First-principles data

BaTi<sub>4</sub>O<sub>6</sub> (P4/mmm), (210) surface plane; r2SCAN+U; E<sub>ads</sub>(H) on an anion: 0.18 eV
double perovskite strontium nickel tungstate (I4/m); r2SCAN+U; atomic volume: 12 A^3/atom; vs measured: volume 12.22 Å³/atom (diffraction)
SrLaMgRuO6 (Pc), (010) surface plane; r2SCAN; surface formation energy: 1.4 J m-2
SrRh<sub>6</sub>B<sub>4</sub> (P6/mmm); r2SCAN; crystallographic density D<sub>x</sub>: 8.04 g/cm³; energy relative to the most stable decomposition products: 57 meV/atom; atomisation energy per atom: 5.85 eV/atom; total DOS at the Fermi energy: 0.28 per eV per atom